DFT (LDA) gives In2Ga2AlAs5 (Imm2) a V/N of 24.2 Å³ per atom.

DFT-HSE06 predicts that cubic Co7Cu (Fm-3m, cubic) has a magnetic moment of 1.78 μB per atom.

DFT-HSE06 predicts that orthorhombic ordered Hf0.5Ti0.5Ge2 (Amm2, orthorhombic) (+1.2% biaxial strain in the (001) plane) has a V/N of 17.1 Å³ per atom.

DFT-PBEsol predicts that WSi2C3 (Imm2) (+1.5% uniaxial strain along [001], other dimensions held) (remark: without LO-TO splitting) has a highest optical phonon frequency at Γ of 738 1/cm.

GAM predicts that rhombohedral H4SnNI3 (R3, rhombohedral) (remark: without LO-TO splitting) has a highest optical phonon frequency at Γ of 3469 1/cm.

SevenNet-l3i5 (machine-learned potential) gives cubic indium(III) nitride (InN) (F-43m, cubic) (-1.5% biaxial strain in the (110) plane) (remark: without LO-TO splitting) a highest optical phonon frequency at Γ of 442 1/cm. In the lab, InN (F-43m) shows a highest zone-centre phonon of 457 cm⁻¹ (film, Raman scattering).

MACE-MPA-0 (machine-learned potential) predicts that TaRuPt4 (F-43m) (remark: without LO-TO splitting) has a highest optical phonon frequency at Γ of 266 1/cm.

DFT-r2SCAN predicts that tetragonal Na2HgS2 (I4/mmm, tetragonal) has an E_f of -0.91 eV/atom.

PET-OMAD-S (machine-learned potential) gives tetragonal Ta2CrIr (P4/mmm, tetragonal) a lowest zone-centre optic mode frequency (negative when imaginary) of 104.2 1/cm.

r2SCAN+D3(BJ) gives rhombohedral TiAs2S6 (R3, rhombohedral) a lowest zone-centre optic mode frequency (negative when imaginary) of 100.3 1/cm.

DFT (LDA) gives cubic TaW2Ru (F-43m, cubic) a Poisson's ratio νH in the Hill approximation of 0.319, a longitudinal acoustic velocity (polycrystalline average) of 5.188 km/s, a shear sound speed (polycrystalline) of 2.678 km/s and a Debye temperature derived from elastic moduli of 360.1 K.

TM gives tetragonal Y2NBi (P4/nmm, tetragonal) an electronic DOS in a window of about ±0.2 eV centered on the Fermi energy of 0.104 states/eV per atom.

PET-OMAD-S (machine-learned potential) predicts that cubic SrAg2In (F-43m, cubic) has a lowest zone-centre optic mode frequency (negative when imaginary) of 62.83 1/cm.

PET-OMat-S (machine-learned potential) predicts that rhombohedral silver tantalate (AgTaO3) (R-3c, rhombohedral) has a V/N of 12.4 Å³ per atom. Experiment gives AgTaO3 (R3c) a volume of 12.10 Å³/atom (diffraction).

DFT-PBEsol gives Ag4LaY (F-43m) a lowest zone-centre optic mode frequency (negative when imaginary) of 65.11 1/cm.

r2SCAN+D3(BJ) gives Fr2BaSrF6 (Fm-3m) (+2% biaxial strain in the (111) plane, other dimensions held) a calculated E_gap of 6.22 eV.